{"compound": "cubic NbKCl6", "space_group": "F-43m", "system": "+0.8% biaxial strain in the (001) plane", "method": "LDA", "remark": "without LO-TO splitting", "highest Γ-point phonon frequency [cm^-1]": 379}
{"compound": "monoclinic AlGaAs2", "space_group": "Cm", "system": "-1.6% biaxial strain in the (100) plane", "method": "PBEsol", "atomic volume [A^3/atom]": 22.4}
{"compound": "hexagonal Na3As", "space_group": "P6_3/mmc", "method": "PBEsol+D4", "remark": "without LO-TO splitting", "highest Γ-point phonon frequency [cm^-1]": 214}
{"compound": "L12 Pt3Sn", "space_group": "Pm-3m", "expt.": "formation enthalpy -200.8 kJ/mol (298 K, direct calorimetry)", "method": "PET-MAD-S 1.6 (machine-learned potential)", "formation energy per atom [eV/atom]": -0.39}
{"compound": "tetragonal CrLa2O6", "space_group": "I-42m", "system": "-0.5% biaxial strain in the (001) plane", "expt.": "unstrained CrLa2O6 (C2/c): volume 14.26 Å³/atom (diffraction)", "method": "WC", "atomic volume [A^3/atom]": 15.5}
{"compound": "Sr2RuNbO6", "space_group": "I4/m", "method": "PBEsol", "remark": "without LO-TO splitting", "highest Γ-point phonon frequency [cm^-1]": 813}
{"compound": "half-Heusler RuNbSb", "method": "PBE", "Hill shear modulus [GPa]": 66.25, "Young's modulus (Voigt–Reuss–Hill average) [GPa]": 175.8, "C11 [GPa]": 259.0, "C12 [GPa]": 124.7, "C44 [GPa]": 65.66}
{"compound": "MgCu2-type Al2La", "expt.": "Debye temperature 331 K (calorimetric)", "method": "PBEsol", "Poisson's ratio ν_H in the Hill approximation": 0.225, "v_L (polycrystal) [km s⁻¹]": 5.271, "transverse sound velocity v_t of the polycrystalline aggregate [km s⁻¹]": 3.142, "elastic-constant Debye temperature T_D [K]": 370.6}